Calculated properties

We ran DFT (PBEsol) on titanium aluminum silicide (TiAlSi) (space group P-62m) and found that its min. optical phonon freq. at Γ (imag. as negative) is 165.2 cm^-1, its ab-plane electron-phonon resistivity at 300 K is 77.70 uOhm cm, its phonon-limited resistivity along the c axis at 300 K is 52.15 uOhm cm, its electron-phonon interaction constant lambda is 0.742 and its electron mean free path λ (300 K) is 3.126 nm.
When SnSiGe5C (space group Cm) is calculated with r2SCAN meta-GGA, the ΔE_f is 0.31 eV atom⁻¹.
We ran SevenNet-0 (machine-learned potential) on kusachiite (copper bismuth oxide) (remark: not the ground state) and found that its ΔE_f is -1.09 eV atom⁻¹.
When barium osmium hydride (Ba2OsH6) (space group Fm-3m) is calculated with revTPSS, the computed direct band gap is 2.417 eV.
When FePd2Rh (space group I-4m2) (at 4 GPa) is calculated with WC, the DOS within ~0.2 eV of E_F is 1.294 states/eV per atom, the Fermi-surface average of v_F is 2.459 10⁵ m/s, the spin polarisation near the Fermi level is 6.91 % and the max. atomic spin moment m_s is 3.104 μ_B.
When cadmium oxide (space group F-43m) is calculated with r2SCAN meta-GGA, the average volume per atom is 16.5 Å³/atom. In the lab, CdO (Fm-3m) shows a volume of 12.94 Å³/atom (diffraction).
When Ge1 In1 K1 O6 Si1 (space group C2) is calculated with DFT (PBEsol), the polycrystalline shear wave velocity is 3.315 km s⁻¹ and the elastic-constant Debye temperature T_D is 469.0 K.
We ran HSE06 hybrid DFT on Al1 C1 O1 Sc1 (space group P6_3mc) (+0.8% uniaxial strain along [1-100]) and found that its computed bandgap is 2.15 eV.
When ordered In0.25Al0.75P (space group P3m1) is calculated with PET-MAD-S 1.6 (machine-learned potential), the average volume per atom is 21.8 Å³/atom.
We ran MACE-MPA-0 (machine-learned potential) on C2 Hf3 N2 Nb1 (space group P4mm) and found that its incompressibility is 272 GPa.
We ran DFT (PBEsol) on Al2AuZn3 (space group R-3m) and found that its computed bandgap is 0.00 eV.
We ran MACE-MPA-0 (machine-learned potential) on Al1 Cu1 Hg2 S3 Te1 (space group P1) (remark: without LO-TO splitting) and found that its maximum zone-center phonon frequency (no LO-TO splitting) is 375 cm^-1.
We ran MS-B86bl on intermetallic Ti2MnVPt4 (space group Cmmm) and found that its DOS within ~0.2 eV of E_F is 0.682 states/eV per atom, its spin polarisation near the Fermi level is -19.25 % and its max. atomic spin moment m_s is 3.782 μ_B.
We ran PET-OMat-S (machine-learned potential) on intermetallic Sc3Ru2Al (space group P4/mmm) and found that its min. optical phonon freq. at Γ (imag. as negative) is 104.3 cm^-1.
When strontium hexafluorotitanate (space group Fm-3m) is calculated with r2SCAN meta-GGA, the average volume per atom is 19.7 Å³/atom.
We ran r²SCAN+D3(BJ) on S3 Se3 Sn2 Zr1 (space group P3m1) (at 2 GPa) and found that its average volume per atom is 23.1 Å³/atom.